First-principles data

Ga2N [I4_1/amd] | DFT (r2SCAN) | lowest optical phonon at the zone centre (negative if imaginary): -249.3 cm⁻¹
CuInTe2 [Pmn21] | hybrid DFT (HSE06) | mean electron mass: 0.06 electron masses [experiment: CuInTe2 (I-42d): electron mass 0.16 m_e (single crystal, density-of-states, from transport analysis, carrier concentration and mobility)]
zinc-blende BeS, -2% isotropic strain within the (111) plane | WC | volume: 13.8 Å³ per atom
Au2P2Se3O [Cm] | r2SCAN+D3(BJ) | volume: 21.8 Å³ per atom
Cs2AgRhH6 [P-3m1] | hybrid DFT (HSE06) | lowest optical phonon at the zone centre (negative if imaginary): 10.70 cm⁻¹
GeSi10C [P3m1], +1.5% isotropic strain within the (11-20) plane | SG4 | volume: 18.8 Å³ per atom
In3AlPAs3 [P3m1] | HSE12s | theoretical smallest direct gap: 0.981 eV
CuNiSn [P4_2/mmc] | hybrid DFT (HSE06) | energy of formation: -0.12 eV per atom
Ti2Co [I4/mmm], P = 8 GPa | DFT (r2SCAN) | volume: 13.7 Å³ per atom [experiment: Ti2Co (Fd-3m) at ambient pressure: volume 12.70 Å³/atom (diffraction)]
W3Te [Pm-3n] | DFT (LDA) | volume: 16.6 Å³ per atom
CuAlO2 [C2/m] | DD-r2SCANH | theoretical band gap: 3.82 eV
wurtzite GaP [P6_3mc], +0.75% isotropic strain within the (10-10) plane | hybrid DFT (HSE06) | theoretical smallest direct gap: 2.165 eV [experiment: GaP (wurtzite, P63mc): band gap 2.13 eV (nanostructure, 4 K)]